Simulation summary

Q: What does r²SCAN give for zinc tin antimonide (ZnSnSb2) (space group I-42d) (+2.4% (001) biaxial strain) (remark: without LO-TO splitting)?
A: The top optical phonon is 189 cm⁻¹.

Q: What does GGA-PBEsol give for Al1 Cu1 Ir2 (space group P4/mmm) (remark: without LO-TO splitting)?
A: The top optical phonon is 323 cm⁻¹.

Q: What does optB88-vdW give for ZrIrCu (space group Cmcm) (remark: without LO-TO splitting)?
A: The top optical phonon is 230 cm⁻¹.

Q: What does PET-OMAD-S (machine-learned potential) give for Hf1 Mo2 P4 Ta1 (space group Pmm2) (remark: without LO-TO splitting)?
A: The top optical phonon is 420 cm⁻¹.

Q: What does PET-MAD-S 1.6+D3(BJ) (machine-learned potential) give for LiTaRuGe (space group F-43m) (remark: without LO-TO splitting)?
A: The top optical phonon is 430 cm⁻¹.

Task: estimate the PET-OMat-S (machine-learned potential) result for Ga1 Ir2 Ta1 (space group I4/mmm) (remark: without LO-TO splitting).
Answer: top optical phonon 194 cm⁻¹

Q: What does GGA-PBEsol give for PbS (space group P21/m) (remark: without LO-TO splitting)?
A: The top optical phonon is 251 cm⁻¹.
In the lab, PbS (Fm-3m) shows a highest zone-centre phonon of 65.04 cm⁻¹ (300 K, zone-centre TO phonon).

Q: What does SOGGA give for Au1 Bi1 Ca2 (space group Fm-3m) (-0.75% (001) biaxial strain) (remark: without LO-TO splitting)?
A: The top optical phonon is 183 cm⁻¹.

Task: estimate the BEEF-vdW result for In1 Ru2 Y3 (space group P4/mmm) (remark: without LO-TO splitting).
Answer: top optical phonon 208 cm⁻¹

Task: estimate the HISS result for Au3 Cu1 (space group Pm-3m) (+3.6% shear, axes [110] and [001]) (remark: without LO-TO splitting).
Answer: top optical phonon 163 cm⁻¹

Q: What does r²SCAN give for Br6 Cs2 In1 Na1 (space group Fm-3m) (remark: without LO-TO splitting)?
A: The top optical phonon is 179 cm⁻¹.

Q: What does PET-MAD-S 1.6 (machine-learned potential) give for InAl2GaAsBi3 (space group Pm) (at 1 GPa) (remark: without LO-TO splitting)?
A: The top optical phonon is 319 cm⁻¹.

Q: What does HSE give for Al1 Cu2 Ta1 (space group P4/mmm) (remark: without LO-TO splitting)?
A: The top optical phonon is 363 cm⁻¹.

Q: What does PET-OMat-S (machine-learned potential) give for magnesium gallium selenide (MgGa2Se4) (space group P-42m) (remark: without LO-TO splitting)?
A: The top optical phonon is 284 cm⁻¹.

Task: estimate the PET-OMat-S+D3(BJ) (machine-learned potential) result for S3 Se3 Sn1 W2 (space group Cm) (+0.8% (001) biaxial strain) (remark: without LO-TO splitting).
Answer: top optical phonon 352 cm⁻¹

Q: What does PET-OMat-S (machine-learned potential) give for Na2V2Br5Cl (space group Amm2) (remark: not the ground state; without LO-TO splitting)?
A: The top optical phonon is 285 cm⁻¹.

Q: What does r²SCAN give for CsTlIn2I4 (space group P2/m) (+1% uniaxial strain along [010]) (remark: without LO-TO splitting)?
A: The top optical phonon is 77 cm⁻¹.

Task: estimate the GGA-PBEsol result for Li2MgI4 (space group Cmmm) (remark: doubtful: two programs disagree under PBEsol; without LO-TO splitting).
Answer: top optical phonon 298 cm⁻¹

Q: What does r²SCAN+D3(BJ)-ATM give for N1 S1 Ta1 (space group C2/m) (remark: without LO-TO splitting)?
A: The top optical phonon is 877 cm⁻¹.

Q: What does GGA-PBEsol give for C6 Ti1 V2 Zr3 (space group P3m1) (remark: without LO-TO splitting)?
A: The top optical phonon is 699 cm⁻¹.

Task: estimate the HSE result for As1 P1 Zn1 (space group I2_12_12_1) (remark: without LO-TO splitting).
Answer: top optical phonon 395 cm⁻¹

Task: estimate the MACE-MPA-0 (machine-learned potential) result for ordered Cs1.5Li1.5P (space group R-3m) (remark: without LO-TO splitting).
Answer: top optical phonon 498 cm⁻¹

Task: estimate the rev-vdW-DF2 result for Ge2 Sn1 Te3 (space group Cm) (remark: without LO-TO splitting).
Answer: top optical phonon 147 cm⁻¹

Q: What does GGA-PBEsol give for ZrSi2-type hafnium digermanide (uniaxial strain ∥ [001]: -1%) (remark: without LO-TO splitting)?
A: The top optical phonon is 245 cm⁻¹.